First-principles data

Within PBEsol, CeBi2FeO6 [R3] (under 20 GPa) is found to have a mean atomic volume of 12 Å^3/atom.
Cs$_2$Tl$_2$Br$_3$Cl$_3$ [No. 42] (under uniaxial strain of -0.8% in the [010] direction) was studied in MACE-MPA-0 (machine-learned potential), where its mean atomic volume equals 39 Å^3/atom.
HfVN$_2$ [No. 123] (under uniaxial strain of -3.6% in the [100] direction) was studied in PBE (remark: not the ground state), where its mean atomic volume equals 10 Å^3/atom.
Within MACE-MPA-0 (machine-learned potential), Cu2CdGeO4 [P-3m1] is found to have a mean atomic volume of 14 Å^3/atom.
Within r2SCAN, TiV$_3$O$_8$ [No. 10] (under biaxial strain of +1% in the (001) plane) is found to have a mean atomic volume of 10 Å^3/atom.
Within r2SCAN, ScP$_2$S$_4$Br [No. 123] is found to have a mean atomic volume of 23 Å^3/atom.
KYHf$_2$O$_6$ [No. 38] was studied in SevenNet-0 (machine-learned potential), where its mean atomic volume equals 14 Å^3/atom.
Within PBEsol, Co$_3$NiGeSi$_3$ [No. 146] (under biaxial strain of -2% in the (0001) plane) is found to have a mean atomic volume of 11 Å^3/atom.
CrSn$_7$Ge$_2$O$_{20}$ [No. 12] was studied in PBE+U, where its mean atomic volume equals 12 Å^3/atom.
Within AM05, SnGeSi2O8 [Imm2] (+1.5% uniaxial strain along [010]) is found to have a mean atomic volume of 10 Å^3/atom.
RuPt [No. 187] was studied in rev-vdW-DF2, where its mean atomic volume equals 15 Å^3/atom.
Within PW91, Si [Pm-3m] is found to have a mean atomic volume of 16 Å^3/atom. As measured, Si (Fd-3m) has a volume of 20.02 Å³/atom (298 K, diffraction).
Sn$_4$Ge$_2$Se$_3$Te$_3$ [No. 10] (under 4 GPa pressure) was studied in r2SCAN, where its mean atomic volume equals 26 Å^3/atom.
Within r2SCAN+D4, InGa$_4$AlP$_6$ [No. 146] is found to have a mean atomic volume of 21 Å^3/atom.
Within PBE, Au$_3$Ag$_3$In$_2$Sn [No. 156] is found to have a mean atomic volume of 23 Å^3/atom.
ordered Mo$_{0.25}$W$_{0.75}$S$_2$ [No. 44] was studied in PET-MAD-S 1.6+D3(BJ) (machine-learned potential), where its mean atomic volume equals 18 Å^3/atom.
Within LDA, BaPbHf$_2$O$_6$ [No. 123] is found to have a mean atomic volume of 14 Å^3/atom.
Within PBE, LiRu$_2$Tl [No. 139] is found to have a mean atomic volume of 16 Å^3/atom.
Within LDA, hcp Cu (under biaxial strain of +2% in the (0001) plane) is found to have a mean atomic volume of 11 Å^3/atom. In experiments on unstrained Cu (Fm-3m), the volume is 11.50 Å³/atom (diffraction).
Ge2HfSnO6 [I4mm] (at 6 GPa) was studied in PBEsol, where its mean atomic volume equals 13 Å^3/atom.
ordered Hf$_{0.5}$Zr$_{0.5}$O$_2$ [No. 125] was studied in PBE, where its mean atomic volume equals 11 Å^3/atom.
Within PET-OMAD-S (machine-learned potential), ZrTi$_6$N$_7$ [No. 166] (under uniaxial strain of +0.75% in the [1$\bar{1}$00] direction) is found to have a mean atomic volume of 10 Å^3/atom.
HfZrTi$_2$O$_8$ [No. 25] (under uniaxial strain of +2.4% in the [001] direction) was studied in PBEsol, where its mean atomic volume equals 13 Å^3/atom.
Within GFN1-xTB (tight binding), delta′-Ti$_2$N (under biaxial strain of +2% in the (001) plane) is found to have a mean atomic volume of 12 Å^3/atom. When unstrained Ti2N (I41/amd) is measured, the volume is 12.58 Å³/atom (diffraction).